Simulation summary

crystal, experiment, theory, volume per atom [Å³ per atom]
elemental silicon, volume = 20.02 Å³/atom (diffraction), r2SCAN meta-GGA, 20